Task: estimate the revPBE+D3(BJ) result for InGaS3 (space group R3c) (+4.5% shear strain between [11-20] and [1-100]).
Answer: theoretical electronic band gap 0.20 eV
In the lab, unstrained InGaS3 (P61) shows a band gap of 2.73 eV (imaging spectroscopic ellipsometry).